First-principles data

Compound; Symmetry; System; Theory; Remark; Result; measured
monoclinic Nb-Mo-Ir-Pt compound Nb2Mo4IrPt; Pm; neutral Nb vacancy (site 1 of 2), 32-atom cell, from the pure elements; r2SCAN+D3(BJ); doubtful: it includes the strain energy of another functional's geometry; formation energy 3.33 eV; -
tetragonal SnO2 (tin oxide); I-42d; neutral Sn vacancy, 24-atom cell; r2SCAN meta-GGA; -; "mean radial shift ⟨Δr⟩ of the defect's first neighbours (negative if inward) -0.550 Å; maximum change in position of a host atom 0.754 Å"; -
rhombohedral Mg4CoO5 (magnesium cobalt oxide); R-3m; N atom occupying an O lattice site (site 1 of 3), 20% N; DFT (PBEsol); doubtful: the average over energy may be far from the value at the Fermi level itself, and can even change the other way; mean density of states in a window of roughly ±0.4 eV centred on EF 0.022 states/eV per atom; -
rock-salt TlBr; Fm-3m; (110) surface, 13.9 Å film; PET-MAD-S 1.6 (machine-learned potential); -; γ_surf 0.16 J/m²; -
monoclinic TiPtSe3Te; Pm; atomically thin sheet, 2 layers; r2SCAN+D3(BJ); doubtful; electron affinity (EA) 4.99 eV; -
rhombohedral MnBi2S2Te2; R3m; atomically thin sheet, 1 layer; rev-vdW-DF2; -; ΔHf -0.24 eV atom⁻¹; -
monoclinic Al5GaP2As4; Cm; -; r2SCAN meta-GGA; -; mh* (harmonic average over directions) 0.278 mₑ; -
monoclinic Ge2Sb2Te5; Cm; -; SevenNet-l3i5 (machine-learned potential); -; volume 32.2 Å3/atom; -
trigonal Ge4SiC3(11-20); P3m1; 5.0 Å film; PET-OMAD-S (machine-learned potential); -; γ_surf 1.08 J/m²; -
monoclinic CdZn2O3 (cadmium zinc oxide); Cm; -; MACE-MPA-0 (machine-learned potential); -; volume 13.8 Å3/atom; -
trigonal NbSnS4 (niobium tin sulfide); P-3m1; -; DFT-LDA; -; ΔHf -0.83 eV atom⁻¹; -
MoSSe; P-6m2; neutral Se-on-S antisite, 24-atom cell, from the pure elements; PET-OMat-S+D3(BJ) (machine-learned potential); -; formation energy 0.46 eV; -
trigonal HgZnSSe; P3m1; neutral antisite Zn on the Hg sublattice (site 4 of 4), 48-atom cell, from the pure elements; RPBE; doubtful: it includes the strain energy of another functional's geometry; formation energy -1.15 eV; -
PbFCl-type CaFBr; P4/nmm; neutral Br vacancy, 24-atom cell, from the pure elements; MACE-MPA-0 (machine-learned potential); doubtful: it relaxed to a cell whose proportions differ from the given one's by over 8%; formation energy 3.51 eV; -
trigonal InGaAlSb3 (indium gallium aluminum antimonide); P3m1; (11-20) face, 6.6 Å film; DFT (PBEsol); doubtful; vacuum work function 4.72 eV; -
trigonal HfTe2 (hafnium telluride); P-3m1; atomically thin sheet, 3 layers; PBE+D3(BJ); -; mean density of states in a window of roughly ±0.2 eV centred on EF 0.278 states/eV per atom; -
rhombohedral Cs2FI(11-20); R-3m; 4.8 Å film; HSE06@PBE; -; electron affinity (EA) 1.35 eV; -
MoAl5; P-1; neutral Al vacancy (next to 10 Al and 2 Mo), 36-atom cell; DFT (PBE); -; mean density of states in a window of roughly ±0.4 eV centred on EF 0.222 states/eV per atom; -
RuIr6; C2/m; -; MACE-MPA-0 (machine-learned potential); -; "Hill-averaged shear modulus GH 237.5 GPa; E_VRH 601.9 GPa; VRH Poisson's ratio 0.267; longitudinal sound velocity vl (polycrystalline) 5.995 km/s; vt (polycrystal) 3.380 km/s; Debye temperature from elastic wave velocities 461.1 K"; -
trigonal HfZr2CN2; P3m1; -; DFT (PBEsol); -; mean density of states in a window of roughly ±0.4 eV centred on EF 0.290 states/eV per atom; -
chalcopyrite CuGaSe2; I-42d; Hg atom occupying a Cu lattice site, 1 in 8; DFT (PBEsol); -; calculated energy gap between occupied and unoccupied states 0.000 eV; -
Ti2CN; P4/mmm; (110) surface, 4.3 Å film; DFT (PBE); -; "mean nearest-neighbor separation 2.075 Å; extent of the slab's atomic coordinates along the surface normal 2.231 Å; shortest nearest-neighbor distance 2.040 Å"; -
Ta3N5; Cmcm; (001) surface, 5.1 Å film; optB88-vdW; -; electron affinity (EA) 4.53 eV; -
zinc blende SiGe(1 1 0); F-43m; 4.0 Å film, hydrogen-capped; HSE06@PBE; -; calculated band-gap energy 2.91 eV; Si0.5Ge0.5 (alloy, amorphous): optical gap 1.45 eV (film, hydrogenated a-Si,Ge:H, about 50 at.% Ge, glow discharge, Tauc plot)
stumpflite (PtSb); -; (10-10) face, 7.3 Å film; DFT (PBE); -; "mean nearest-neighbor separation 2.732 Å; extent of the slab's atomic coordinates along the surface normal 5.785 Å; shortest nearest-neighbor distance 2.714 Å"; -
monoclinic Bi2IBr; C2/m; -; DFT (PBEsol); -; calculated band-gap energy 0.48 eV; BiBr0.5I0.5 (alloy, C2/m): band gap 0.1 eV (77 K, laser ARPES on cleaved)
CaAg4Bi2; R-3m; -; DFT (PBE); -; volume 23.8 Å3/atom; -
2H-CdI2; P-3m1; atomically thin sheet, 2 layers; PBEsol+D3(BJ); -; electron affinity (EA) 3.75 eV; -
rhombohedral SnSi7 (tin silicide); R3; Ga atom occupying a Sn lattice site, 1 in 4; DFT (PBE); -; ΔE_sub -0.26 eV; -
LuF3; P-3m1; (11-20) surface, 7.7 Å film; r2SCAN meta-GGA; -; "mean nearest-neighbor separation 2.144 Å; extent of the slab's atomic coordinates along the surface normal 6.090 Å; shortest nearest-neighbor distance 2.109 Å"; -
Pb3Se2Te; Immm; -; DFT-LDA; -; "calculated maximum bandgap in the neighbourhood of the Fermi energy 0.271 eV; calculated energy gap between occupied and unoccupied states 0.271 eV"; -
tetragonal HfTiO4 (hafnium titanium oxide); I-4m2; (1 0 0) face, 7.8 Å film; PBEsol+U; -; electron affinity (EA) 3.48 eV; -